How well do first-principles methods describe body-centered tetragonal Li3BN2?

### Lattice constant a
| source | value | notes |
|---|---|---|
| PBEsol | 6.568 Å | calculated |
| experiment | 6.6 Å | powder XRD |

### Lattice constant c
| source | value | notes |
|---|---|---|
| PBEsol | 10.19 Å | calculated |
| experiment | 10.35 Å | powder XRD |